Computed values

SnHfSSe3 (space group P3m1) by DFT (LDA) → calculated smallest direct gap 1.025 eV
V4ZnInN2 (space group P-6m2) by DFT-PBEsol → phonon-limited resistivity at 300 K 33.8 μΩ cm
Cs2Bi2O5 (space group P1, #1) by DFT-HSE06 → calculated band gap 2.57 eV
Mg2PN3 (space group Cmc21, #36) by DD-r2SCANH → calculated smallest direct gap 6.842 eV
Ga5PAsSb3 (space group R3m) by DFT-r2SCAN → volume 25.9 Å³/atom
Ag3AsS2Te2 (space group C2, #5), same cell size and shape as Ag3SbS2Te2 by DFT-r2SCAN (remark: without LO-TO splitting) → top optical phonon 319 cm-1
Cd3HgS3Te (space group Cm, #8) by SOGGA11 → highest zone-centre vibration of the computed cell 245.2 cm⁻¹
ordered Mg0.75Zn0.25O (space group Pm-3m, #221) by N12 → calculated band gap 2.89 eV
SrPtGa (space group P63/mmc, #194) by DFT-PBEsol → density of states within about 0.2 eV of the Fermi level 0.563 states/eV per atom, Drude plasma energy (mean over directions) 5.388 eV, Drude plasma energy (in the basal plane) 5.914 eV, Drude plasma energy (along c) 4.143 eV, resistivity times mean free path, ρλ (mean over directions) 12.51 10⁻¹⁶ Ω m², resistivity times mean free path, ρλ (in the basal plane) 10.98 10⁻¹⁶ Ω m²
YPdGa6 (space group P4/mmm, #123) by DFT-r2SCAN → bulk modulus 89 GPa
Hf2N2S (space group Immm, #71), -1.2% [010] uniaxial strain by DFT-r2SCAN → energy relative to the unstrained cell 1.900 meV/atom, uniaxial stress, positive in tension -3.001 GPa
SiSSe (space group C2/m, #12), under biaxial strain of -4.5% in the (001) plane by r2SCAN+D3(BJ) → lowest optical phonon at the zone centre (negative if imaginary) 66.22 cm⁻¹
Li4AgAu3Se4 (space group C2/m, #12) by DFT-r2SCAN (remark: doubtful: it relaxed to a cell whose proportions differ from the given one's by over 8%) → energy of formation -0.73 eV/atom
L12 Pt3Sn (space group Pm-3m), +2% biaxial strain in the (001) plane, other dimensions held by DFT-PBEsol (remark: without LO-TO splitting) → top optical phonon 159 cm-1
PbSi4O9 (space group C2, #5) by DFT-r2SCAN → static permittivity 12.4
ordered CaS0.5Te0.5 (space group R3m, #160) by r2SCAN+D3(BJ) → calculated smallest direct gap 2.539 eV
CdI2-type vanadium diiodide, -3% [1-100] uniaxial strain by r2SCAN+rVV10 → net moment 1.00 μB/atom
ScAg3As2O8 (space group C2/m), at 4 GPa by vdW-DF-C09 → calculated band gap 1.04 eV
SnZrSe3Te (space group P3m1, #156) by r2SCAN+rVV10 → density 5.827 g/cm³, mean distance to the nearest neighbour 2.739 Å, lattice constant a 3.855 Å, lattice constant c 12.72 Å, mean distance from the Sn site to its 6 nearest neighbours 2.723 Å
CsCaP (space group P4/nmm, #129), P = 2 GPa by DFT-HSE06 → calculated band gap 2.32 eV
Sr6SnO8 (space group Fm-3m) by mBJ → mean electron mass 0.54 m_e
Ru4Al3Si (space group Pmmm, #47) by PET-OMat-S (machine-learned potential) (remark: without LO-TO splitting) → top optical phonon 357 cm-1
PtNO2F6 (space group Cmmm, #65), P = 1.5 GPa by r2SCAN+D3(BJ) → lowest optical phonon at the zone centre (negative if imaginary) -271.6 cm⁻¹
tin (Sn) (space group Cmce, #64) by CHGNet 0.3.0 (machine-learned potential) (remark: doubtful: it relaxed to a cell whose proportions differ from the given one's by over 8%) → volume 28.6 Å³/atom; vs experiment: Sn (I41/amd): volume = 27.05 Å³/atom (diffraction)